First-principles data

Within PET-OMat-S (machine-learned potential), Pt3Ni4Cu [I4/mmm] (at 15 GPa) is found to have a volume of 12.1 A^3/atom. Within PBEsol, monoclinic Ag2YGaGeO6 [#5] (at 6 GPa) is found to have a volume of 12.9 A^3/atom. Within PET-OMat-S (machine-learned potential), In3B2P5 [P4/mmm] is found to have a lowest Γ-point phonon frequency excluding acoustic modes (imaginary reported as negative) of -93.67 cm⁻¹. trigonal PdAu3Sb6 [#156] was studied in PBEsol, where its volume equals 23.9 A^3/atom. tetragonal Pb3NiN2O [#123] was studied in TM, where its magnetic moment per atom equals 0.13 μB/atom. Within LDA, orthorhombic V4Al [#69] is found to have a density of states N(E) averaged over approximately E_F ± 0.2 eV of 1.389 states/eV per atom. Co4AgPd [P4/mmm] was studied in PBEsol+SOC, where its density of states N(E) averaged over approximately E_F ± 0.2 eV equals 0.950 states/eV per atom, its highest spin magnetic moment among all atomic sites equals 1.752 μ_B and its maximum absolute local orbital moment equals 0.081 μ_B. orthorhombic VCr5RhNi [#25] was studied in PBEsol, where its density of states N(E) averaged over approximately E_F ± 0.2 eV equals 1.559 states/eV per atom, its DOS spin polarization near E_F equals -0.45 % and its highest spin magnetic moment among all atomic sites equals 0.105 μ_B. Within r2SCAN, rhombohedral NaAg2AlCl6 [#146] (+0.8% (10-10) biaxial strain) is found to have a strain energy of 0.226 meV per atom and a ⟨σ_∥⟩ (tension positive) of 0.340 GPa. orthorhombic Ti2Nb2NiAl7 [#44] was studied in PBEsol, where its density of states N(E) averaged over approximately E_F ± 0.4 eV equals 0.581 states/eV per atom. Ti4RhCo3 [P4/mmm] was studied in r2SCAN, where its ρ_calc equals 7.130 g/cc, its mean nearest-neighbour distance equals 2.596 Å, its a-axis length equals 3.008 Å, its length of lattice vector c equals 12.13 Å and its d_avg (Ti site to first-shell neighbours) equals 2.728 Å. Within PET-MAD-S 1.6 (machine-learned potential), rhombohedral CsBrF6 [#166] is found to have a Hill shear modulus of 6.39 GPa, a VRH Young's modulus of 16.81 GPa, an elastic constant C11 of 31.67 GPa, an elastic constant C12 of 10.91 GPa, an elastic constant C13 of 4.46 GPa and an elastic constant C33 of 33.01 GPa. Within PBEsol+SOC, tetragonal CaCrRh2 [#123] (at 3 GPa) is found to have a calculated energy band gap of 0.00 eV. cubic Sc3Tl [#221] was studied in r2SCAN, where its density of states N(E) averaged over approximately E_F ± 0.2 eV equals 1.982 states/eV per atom, its avg. Fermi velocity v_F equals 1.607 10⁵ m/s, its Hill shear modulus equals 26.81 GPa, its VRH Young's modulus equals 70.62 GPa, its elastic constant C11 equals 90.16 GPa and its elastic constant C12 equals 51.51 GPa. Within rev-vdW-DF2, HgGaCl4 [P-1] is found to have a calculated energy band gap of 2.55 eV. Within r²SCAN+rVV10, rhombohedral Co3Cu2AgSb6 [#148] is found to have a density of states N(E) averaged over approximately E_F ± 0.4 eV of 0.577 states/eV per atom. When SnGeS3 (P21/c) is measured, the band gap is 2.23 eV. SnGeS3 [P-31m] was studied in HSEsol, where its calculated energy band gap equals 0.00 eV. Within PET-MAD-S 1.6 (machine-learned potential), monoclinic Co4AsP3Se4 [#8] (remark: without LO-TO splitting) is found to have a maximum zone-center phonon frequency (no LO-TO splitting) of 376 cm⁻¹. Within PBEsol, SnZnSeTe [Cc] is found to have a ⟨d_NN⟩ (Sn site, 4-fold coordination) of 2.972 Å. Within PBEsol, monoclinic MgHg3TeSe3 [#8] is found to have a ρ_calc of 6.915 g/cc, a mean nearest-neighbour distance of 2.650 Å, an a-axis length of 16.18 Å, a length of lattice vector b of 4.392 Å, a length of lattice vector c of 7.573 Å and a conventional-cell β of 117.9 °. Within PBEsol+DMFT, triclinic PtNb2S6 [#2] (ordered, space group C2/m) is found to have a largest long-lived d-shell local moment in the paramagnetic state of 0.219 μ_B, a largest instantaneous d-electron local moment of 1.680 μ_B and an effective mass enhancement of 1.139. tetragonal CrAlF6 [#123] (up-up-down magnetic order) was studied in PBEsol+U, where its magnetic moment per atom equals 0.12 μB/atom. orthorhombic Ti2W3O12 [#60] (lattice parameters set to In2W3O12 values) was studied in r2SCAN, where its mean nearest-neighbour distance equals 1.811 Å and its ⟨d_NN⟩ (Ti site, 6-fold coordination) equals 2.063 Å. Within SevenNet-l3i5 (machine-learned potential), tetragonal Cr2Ni3 [#139] (remark: without LO-TO splitting) is found to have a maximum zone-center phonon frequency (no LO-TO splitting) of 314 cm⁻¹. As measured, SrRuO3 (Pnma) at ambient pressure has a band gap of 0 eV (a metal, no gap). Within PBEsol, SrRuO3 [P63mc] (at 10 GPa) is found to have a calculated energy band gap of 0.00 eV. As measured, MnBr2 (trigonal, P-3m1) has an ordered moment of 5 μB (for Mn, 1.35 K). Within PBEsol+SOC, monoclinic MnBr2 [#12] is found to have a highest spin magnetic moment among all atomic sites of 4.382 μ_B and a maximum absolute local orbital moment of 0.013 μ_B. Within vdW-DF3-opt1, tetragonal Ca3Ga2O6 [#139] is found to have a lowest Γ-point phonon frequency excluding acoustic modes (imaginary reported as negative) of 69.59 cm⁻¹. Within MS0, SrAg2Al3 [P6/mmm] is found to have a calculated energy band gap of 0.00 eV. Within rev-vdW-DF2, SnSi3O6 [R3] is found to have a conduction-band effective mass of 1.39 m₀. Within HSE06, orthorhombic Ti2Pt3 [#63] is found to have a density of states N(E) averaged over approximately E_F ± 0.2 eV of 0.421 states/eV per atom. Within r²SCAN+SOC, hexagonal TlLuTe2 [#194] is found to have a volume of 33.6 A^3/atom. Within LDA, monoclinic CBr4 (at 4 GPa) is found to have a harmonic mean of the directional hole effective masses of 3.547 m₀.